fluorite ZrO2 by MS2 -> average volume per atom 10.9 Å³ per atom; vs expt.: volume = 10.99 Å³/atom (diffraction)
HfGe2NbO8 (Pmm2) by PBE+D3(BJ) -> enthalpy of formation -2.20 eV/atom
ordered GeS0.5Se0.5, 2D sheet, +2% biaxial strain in its plane by PBE -> ionization potential 5.01 eV
Ge2V2Te5 (P-3m1) by rev-vdW-DF2 -> theoretical energy band gap 0.00 eV
wurtzite CdS, at 4 GPa by PBEsol (remark: without LO-TO splitting) -> highest optical phonon frequency at Γ 322 cm^-1; vs expt.: CdS (F-43m): highest zone-centre phonon = 246 cm⁻¹ (film, 4.1 nm, 100 K, in situ resonant Raman)
ordered Hf0.25Zr0.25Ti0.5S2 (Pmm2) by PBEsol (remark: doubtful: the average over energy may be far from the value at the Fermi level itself, and can even change the other way) -> DOS within ~0.4 eV of E_F 0.186 states/eV per atom
PbCdS2 (P3m1) by PBE -> average volume per atom 30.7 Å³ per atom
ordered PbHf0.5Ti0.5O3 (Pmm2), +1% biaxial strain in the (001) plane, other dimensions held by PET-MAD-S 1.6 (machine-learned potential) -> strain energy 2.764 meV per atom, average in-plane stress (tensile positive) 3.200 GPa
TiWO5 (Amm2), +1.2% biaxial strain in the (001) plane by PBE -> average volume per atom 13.5 Å³ per atom
ordered Cd0.25Hg0.75S0.75Te0.25 (Pmm2) by PBE -> average volume per atom 23.6 Å³ per atom
Ca2LuCoO5 (Ima2) by PBE+U -> maximum site-projected spin moment 2.880 μ_B
BaMg2P2 (P-3m1), +0.75% biaxial strain in the (0001) plane by optB88-vdW -> electron band mass 0.40 m0
InGaAl2O6 (R3), -1.6% uniaxial strain along [0001] by SevenNet-l3i5 (machine-learned potential) -> strain energy 2.213 meV per atom, uniaxial stress (+ tensile, − compressive) -4.373 GPa
Zr2Cd (I4/mmm) by PBE -> ρλ along the c-axis 17.38 10⁻¹⁶ Ω m²
cubic CdF2 by LDA (remark: doubtful: it includes the strain energy of another functional's geometry) -> ΔE relative to P6222 -394.5 meV per atom
ordered In0.25Ga0.25Al0.5As0.25P0.5Sb0.25 (Pm), +2.25% shear strain between [001] and [010] by HSE06@PBE -> theoretical minimum direct energy gap 0.932 eV